Ga6N5P (#8), under biaxial strain of +2% in the (001) plane | PBE | lattice constant a: 12.58 Å | length of lattice vector b: 3.397 Å | lattice constant c: 7.840 Å | volumetric mass density: 5.353 g/cc | mean nearest-neighbour distance: 2.020 Å | minimum first-shell distance around N: 1.975 Å
ScB3N4 (#8) | PBE | calculated direct band gap: 1.193 eV
Rh2NiCu2Al5 (C2/m) | PBEsol | volume per atom: 13.7 Å3/atom
titanium monosilicide (TiSi) (#65) | PBE | lowest zone-center optical phonon frequency (negative if imaginary): 122.8 cm^-1
NbSeF2 (#123) | SCAN | calculated E_gap: 0.00 eV
barium iron tantalate (Ba2FeTaO6) (#123) | LAK | N(E) within ~0.2 eV of EF: 0.089 states/eV per atom | spin polarization ratio near the Fermi energy: -42.76 % | largest single-site spin moment (m_max): 4.100 μ_B
ordered AlSe0.5S0.5 (#31), -0.5% [001] uniaxial strain | PBE | calculated E_gap: 1.71 eV
face-centered cubic cobalt metal | TPSS | volume per atom: 10.6 Å3/atom; vs measured: volume = 11.17 Å³/atom (diffraction)
zinc silicon nitride (ZnSiN2) (#160) | MACE-MPA-0+D3(BJ) (machine-learned potential) | stiffness matrix element C44: 68.67 GPa
Sn2Si3Ge5 (R3m) | GFN1-xTB (tight binding) | lowest zone-center optical phonon frequency (negative if imaginary): 27.72 cm^-1
ScIn5N6 (#8) | PBE | volume per atom: 16.2 Å3/atom
ordered GaAs0.75P0.25 (#8), under biaxial strain of -3% in the (001) plane | PBEsol | CBM effective mass: 0.15 m₀; vs measured: GaAs0.75P0.25 (alloy, F-43m): electron mass = 0.15 m_e (5.7e+18 carriers per cm³, 300 K, n-type, reflectivity and Faraday rotation)
Cd4Se3S (Pm-3m) | PBEsol (remark: doubtful) | N(E) within ~0.2 eV of EF: 0.158 states/eV per atom
hafnium(IV) telluride (HfTe2), nanosheet | PBEsol | lowest zone-center optical phonon frequency (negative if imaginary): 99.22 cm^-1
ZrN (Fm-3m), on the lattice of TiN | PBEsol | N(E) within ~0.2 eV of EF: 0.255 states/eV per atom | average Fermi velocity: 12.35 10⁵ m/s | polycrystalline shear modulus in the Voigt-Reuss-Hill approximation: 257.2 GPa | VRH Young's modulus: 684.0 GPa | stiffness matrix element C11: 1512 GPa | stiffness matrix element C12: 247.6 GPa; vs measured: unstrained ZrN (NaCl type, Fm-3m): shear modulus = 159 GPa; unstrained ZrN (fcc, Fm-3m): Young's modulus = 510 GPa
TiCdSi2O7 (#5) | PBE0 | calculated direct band gap: 5.292 eV